| Compound | Space group | Case | Functional | Remark | Result | experiment |
|---|---|---|---|---|---|---|
| ordered Cd0.5Zn0.5S0.75Se0.25 | Cmm2, #35 | +1.2% uniaxial strain along [010] | r2SCAN | - | maximum distance from Zn to its first-shell neighbors 2.463 angstrom; mean ε_trans -0.390 % | - |
| Zn3HgMg2S6 | P3m1, #156 | - | GW (G0W0@r²SCAN) | - | calculated band gap Eg 2.18 eV | - |
| NaZnAsO4 | I-4 | - | r2SCAN | doubtful | harmonic mean of the directional hole effective masses 5.811 m₀ | - |
| ordered ZrVSn0.5Ge0.5 | Imma, #74 | - | optPBE-vdW | - | E_f -0.43 eV/atom | - |
| Ni2NbSi2 | I4/mmm, #139 | - | PET-OMat-S (machine-learned potential) | - | bulk modulus B 190 GPa | - |
| NbAgSe3 | Cmcm, #63 | - | PBEsol | - | lowest zone-centre optic mode frequency (negative when imaginary) 23.47 cm-1 | - |
| InCoSi | P21/m, #11 | - | PBEsol | - | ⟨dNN⟩ (In site, 10-fold coordination) 2.862 angstrom | - |
| ZrLuF6 | Fm-3m, #225 | - | HSE06 | - | average volume per atom 19.1 A^3/atom | - |
| Cs2LiAlF6 | P-3m1 | - | DSH | - | calculated band gap Eg 13.34 eV | - |
| Sn3InAg2 | Fmm2, #42 | - | PBEsol | - | E_f -0.04 eV/atom | - |
| NbTi5CN5 | P3m1, #156 | - | LDA | - | calculated band gap Eg 0.00 eV | - |
| ordered TiGe0.5Si0.5 | Pmma, #51 | - | PBEsol | - | elastic Debye temperature θD 396.7 K | - |
| HfPtPd2 | P4/mmm | - | HSEsol+SOC | - | lowest zone-centre optic mode frequency (negative when imaginary) 108.7 cm-1 | - |
| 8H-ZnS | - | -1.2% biaxial strain in the (10-10) plane | Stillinger-Weber (force field) | without LO-TO splitting | highest phonon wavenumber at q = 0 (without LO–TO splitting) 478 cm-1 | unstrained ZnS (F-43m): highest zone-centre phonon 276.9 cm⁻¹ (inelastic neutron scattering at room temperature) |
| Na2SrPbI6 | R3 | - | HSE06 | - | calculated direct band gap 4.246 eV | - |
| RuLaBa2O6 | P-1, #2 | +1% biaxial strain in the (100) plane | vdW-DF-C09 | not the ground state | net magnetization 0.30 μB per atom | - |